First-principles data

Within optB88-vdW, MgNbIrZn (space group F-43m, cubic) is found to have a cell volume per atom of 16 Å^3/atom.
CaInAsO (space group P63mc, hexagonal) was studied in r2SCAN, where its cell volume per atom equals 21 Å^3/atom.
TaRuP (space group F-43m, cubic) was studied in LAK, where its cell volume per atom equals 17 Å^3/atom.
Within HISS, PdSnSb2 (space group Cmmm) is found to have a cell volume per atom of 24 Å^3/atom.
Within PET-MAD-S 1.6 (machine-learned potential), MgZn3Se2STe (space group Cm, monoclinic) is found to have a cell volume per atom of 24 Å^3/atom.
Experiment gives SnS (Pnma) a volume of 24.19 Å³/atom (diffraction). SnS (space group P3m1, trigonal) was studied in LDA (remark: doubtful: it relaxed to a cell whose proportions differ from the given one's by over 8%), where its cell volume per atom equals 24 Å^3/atom.
In the lab, ScVO4 (I41/amd) shows a volume of 11.79 Å³/atom (296 K, diffraction). Within WC, scheelite ScVO4 is found to have a cell volume per atom of 10 Å^3/atom.
Within PET-OMat-S (machine-learned potential), Mg2ZnCd3Se2Te4 (space group C2, monoclinic) is found to have a cell volume per atom of 32 Å^3/atom.
Mg3Ir2PtIn3 (space group P-62m, hexagonal) was studied in r2SCAN, where its cell volume per atom equals 18 Å^3/atom.
AuMg4 (space group I4/mmm, tetragonal) was studied in HSE06, where its cell volume per atom equals 20 Å^3/atom.
stannite Cu2HgSnS4 (uniaxially strained by +2% along [110]) was studied in PET-OMat-S (machine-learned potential), where its cell volume per atom equals 22 Å^3/atom.
Within LDA, 1T-HfS2 (uniaxially strained by +2% along [1-100]) is found to have a cell volume per atom of 21 Å^3/atom.